Calculated properties

DFT (r2SCAN) predicts that Li3BaF5 [R3m] has a magnetic moment of 0.0 Bohr magnetons per atom.
DFT (PBE) predicts that LaAu2Al [Cmcm] has a magnetic moment of 0.0 Bohr magnetons per atom.
DFT (PBE) predicts that TiTa2Os5B2 [P4/mbm] has a magnetic moment of 0.0 Bohr magnetons per atom.
DFT (r2SCAN) gives Lu2MgPtO6 [P2_1/c] a magnetic moment of 0.0 Bohr magnetons per atom.
DFT (r2SCAN) predicts that Cs2MgI3Br [Immm] has a magnetic moment of 0.0 Bohr magnetons per atom.
DFT (r2SCAN) gives KNaRu4As4 [P4/mmm] a magnetic moment of 0.0 Bohr magnetons per atom.
DFT (PBE) predicts that GdNiSi [P-6m2] has a magnetic moment of 2.4 Bohr magnetons per atom.
DFT (PBE) predicts that hafnium(IV) nitride [R-3m] has a magnetic moment of 0.0 Bohr magnetons per atom.
r2SCAN+rVV10 gives manganese tellurite [R3c] a magnetic moment of 0.0 Bohr magnetons per atom.
DFT (r2SCAN) predicts that Ti10Sn7 [P-31m] has a magnetic moment of 0.0 Bohr magnetons per atom.
DFT (PBE) gives TlPbGaF6 [P3] a magnetic moment of 0.0 Bohr magnetons per atom.
DFT (r2SCAN) predicts that Nb2ReIr [Fm-3m] has a magnetic moment of 0.0 Bohr magnetons per atom.
DFT (r2SCAN) gives KAlF3 [Fm-3m] a magnetic moment of 0.0 Bohr magnetons per atom.
DFT (r2SCAN) gives GdW2N4 [Pc] a magnetic moment of 0.0 Bohr magnetons per atom.
DFT (PBE) gives B2 cesium chloride a magnetic moment of 0.0 Bohr magnetons per atom.
r2SCAN+U predicts that sodium manganese trifluoride [Fdd2] has a magnetic moment of 1.0 Bohr magnetons per atom.
r2SCAN+rVV10 gives Cu3AuI6 [C2/m] a magnetic moment of 0.0 Bohr magnetons per atom.
r2SCAN+U gives LiMgZnVO4 [P4_1] (remark: the magnetic order is undecided) a magnetic moment of 0.2 Bohr magnetons per atom.
hybrid DFT (HSE06) gives AgNiF4 [P2_1/c] a magnetic moment of 0.0 Bohr magnetons per atom.
DFT (r2SCAN) predicts that Sr2TeBr2 [P-3m1] has a magnetic moment of 0.0 Bohr magnetons per atom.
hybrid DFT (HSE06) predicts that manganese sulfide [P6_3mc] has a magnetic moment of 0.0 Bohr magnetons per atom.
DFT (r2SCAN) gives Y2RuAl3 [R-3m] a magnetic moment of 0.0 Bohr magnetons per atom.
DFT (r2SCAN) predicts that AgCrSnS4 [Imma] has a magnetic moment of 0.0 Bohr magnetons per atom.
hybrid DFT (HSE06) predicts that Zn2Hf3Ta2O13 [P-1] has a magnetic moment of 0.0 Bohr magnetons per atom.
r2SCAN+rVV10 gives SOF4 [C2/c] a magnetic moment of 0.0 Bohr magnetons per atom.
DFT (r2SCAN) gives lithium barium phosphate [I-4] a magnetic moment of 0.0 Bohr magnetons per atom.
DFT (r2SCAN) gives boron oxide [I-42d] a magnetic moment of 0.0 Bohr magnetons per atom.
DFT (r2SCAN) predicts that BaCuCrS3 [Cmcm] has a magnetic moment of 0.5 Bohr magnetons per atom.
HSEsol gives CsMg4P3 [P4/mmm] a magnetic moment of 0.0 Bohr magnetons per atom.
DFT (PBE) predicts that CdI2-type FeBr2 [P-3m1] has a magnetic moment of 0.0 Bohr magnetons per atom. Experiment gives it a saturation moment per atom of 1.416 μB (in a saturating field, 4.2 K, magnetization above the metamagnetic transition at 3.15 T).
DFT (r2SCAN) predicts that CuNi4O8 [R-3m] has a magnetic moment of 0.1 Bohr magnetons per atom.
DFT (r2SCAN) predicts that Mo2CoB2 [Immm] has a magnetic moment of 0.0 Bohr magnetons per atom.